Computed values

compound & symmetry & case & functional & result & observed \\
\hline
delafossite CuScO$_2$ & R$\bar{3}$m & uniaxial [0001] strain of -1.2% & GGA-PBEsol & energy relative to the unstrained cell 1.817 meV/atom; uniaxial stress, positive in tension -3.722 GPa & - \\
ErHoCoAl5 & R3m & - & GGA-PBE & lattice constant a 6.130 Å; lattice constant c 41.10 Å & - \\
bcc Fe & - & - & r²SCAN & volume 12 Å³ per atom & volume 11.78 Å³/atom (298 K, diffraction) \\
MoSSe & P$\bar{6}$m2 & [11$\bar{2}$0]–[1$\bar{1}$00] shear strain: +6.75% & r²SCAN+rVV10 & computed smallest direct gap 0.828 eV & - \\